Computed values

Crystal  Space group  System  experiment  Functional  Remark  Result
Pd8Zn2As  Immm  (001) surface, 19.7 Å film  -  HSE06  doubtful: it includes the strain energy of another functional's geometry  surface energy 1.33 J/m2
Ag3 Si1 Te4  Pmn21, no. 31  neutral Vac_Ag center (site 1 of 2), supercell size: 32 atoms  -  WC  -  density of states within about 0.4 eV of the Fermi level 0.575 states/eV per atom
Al1 Ru2 Ta3(110) surface  P4/mmm, no. 123  8.4 Å thick film  -  SevenNet-l3i5 (machine-learned potential)  -  surface energy 1.79 J/m2
SrCa2Pt  Pnma  neutral Ca interstitial, 32-atom cell, from the pure elements  -  PBEsol  doubtful  formation energy 2.20 eV
MgHN  Ama2  (110) surface, 8.8 Å film  -  WC  doubtful: it includes the strain energy of another functional's geometry  surface energy 1.05 J/m2
B1 P1 Si2  I-42d, no. 122  Ga_B center, sublattice concentration 1/10  -  PBEsol+D3(BJ)  doubtful: it includes the strain energy of another functional's geometry  substitution energy 1.34 eV
Cu2 Ir1 Mg4  -  (0001) film, ~14 Å thick, indexed on the ordered crystal's axes, outermost Mg replaced by In  -  HSE06  -  density of states within about 0.2 eV of the Fermi level 0.362 states/eV per atom
S1 Se1 W1  P-6m2, no. 187  -  S1 Se1 W1 (P3m1): optical gap 1.9 eV (film, 1 layer, 0 K, photoluminescence)  LDA  -  theoretical widest gap near the Fermi level 0.849 eV; theoretical gap between filled and empty levels 0.849 eV
ZnNbF6  R-3  -  -  PET-MAD-S 1.6 (machine-learned potential)  -  volume 13.3 Å³/atom
Hg1 S2 Zr1(11-20) surface  R-3m, no. 166  5.4 Å thick film  -  HSE06  -  mean distance to the nearest neighbour 2.701 Å; distance between the film's outermost nuclei 3.899 Å; shortest distance between two atoms 2.384 Å
Hf1 O4 V1  C2/m, no. 12  -  -  PBEsol  -  lowest optical phonon at the zone centre (negative if imaginary) 80.95 cm⁻¹
O7 Sr2 V2(110) surface  C2/m, no. 12  11.8 Å thick film  bulk O7 Sr2 V2 (P-1): band gap 2.97 eV (powder, UV-visible absorption edge)  r2SCAN  -  theoretical smallest direct gap 3.799 eV
Ir4 Ni1 Rh5(110) surface  P4/mmm, no. 123  3.8 Å thick film  -  HSE06  -  magnetic moment 0.77 μB/atom
S4 Sn1 Te1  P2/m, no. 10  -  -  HSE06+D3  -  lattice constant a 6.080 Å; lattice constant b 3.706 Å; lattice constant c 6.447 Å; density 4.282 g/cm³; mean distance to the nearest neighbour 2.580 Å; β of the conventional cell 90.02 °
As4 In2 Sr3(110) surface  C2/m, no. 12  12.1 Å thick film  -  GW (G0W0 from r²SCAN)  -  theoretical smallest direct gap 1.829 eV
MgZnGaAl2  I4mm  In substituting for Al, 1 in 10  -  HSE06  -  substitution energy 0.38 eV
F1 O3 P1 Sr1(001) surface  P21/c, no. 14  10.3 Å thick film  -  SevenNet-0 (machine-learned potential)  -  surface energy 0.28 J/m2
Al5 La1 Ni2(010) surface  Immm, no. 71  14.0 Å thick film  -  PBEsol  -  work function 4.04 eV
Ag1 Sr1 Te3 V1(100) surface  P21/m, no. 11  7.6 Å thick film  -  HSE06  -  ionization potential 5.02 eV
CdHg2ZnS4  I-42m  (100) surface, 5.7 Å film  -  HISS+SOC  -  ionization potential 7.25 eV
Ca3 O1 Zn1  R-3m, no. 166  -  -  LDA  -  density of states within about 0.4 eV of the Fermi level 0.648 states/eV per atom
Cu1 S1 Sb1(010) surface  Pnma, no. 62  5.9 Å thick film  -  SOGGA  -  electron affinity 4.42 eV
Ag2CdP2S6  C2/c  -  -  HSE06+D3  -  mean spacing of the layers 6.755 Å
Ir1 Pd1 Si2(010) surface  Pmc21, no. 26  12.1 Å thick film  -  r2SCAN  -  density of states within about 0.2 eV of the Fermi level 0.206 states/eV per atom
B8 Co4 Fe3 Pd1  P1, no. 1  -  -  PBEsol  -  mean distance from Fe to its 7 nearest neighbours 2.114 Å
Mg1 Ni4 Ti1  F-43m, no. 216  Cu_Ni center, sublattice concentration 1/16  -  r2SCAN  -  density of states within about 0.4 eV of the Fermi level 0.793 states/eV per atom
BaLaBi  I4/mmm  (100) surface, 9.9 Å film  -  r2SCAN  -  mean distance to the nearest neighbour 3.402 Å; distance between the film's outermost nuclei 7.888 Å; shortest distance between two atoms 3.219 Å
YPdTl  P31m  Sn substituting for Tl, 1 in 9  -  r2SCAN  -  lattice constant a 7.812 Å; lattice constant c 3.758 Å; mean distance from the doped site to its 4 nearest neighbours 2.783 Å; change in volume per atom -0.296 %
Ca1 Hf1 O5 Si1  C2/c, no. 15  B_Si center, sublattice concentration 1/4  -  r2SCAN  -  net spin moment of the cell 1 μB; largest spin moment on one atom 0.515 μB
Nb1 Se4 V1  C2/m, no. 12  -  -  rVV10  -  density 5.723 g/cm³; mean distance to the nearest neighbour 2.569 Å; lattice constant a 26.48 Å; lattice constant b 3.459 Å; lattice constant c 5.978 Å; β of the conventional cell 103.0 °
C4 Mo1 Ti3  R-3m, no. 166  neutral Vac_C center (next to 6 Ti), supercell size: 32 atoms, reference: pure elements  -  HSE06  doubtful: it includes the strain energy of another functional's geometry  formation energy 1.05 eV
Pd2 Ti1 Zn3  P4mm, no. 99  neutral Vac_Ti center, supercell size: 24 atoms  -  r2SCAN  -  mean outward shift of the defect site's first shell of neighbours -0.081 Å; largest shift of a host atom 0.278 Å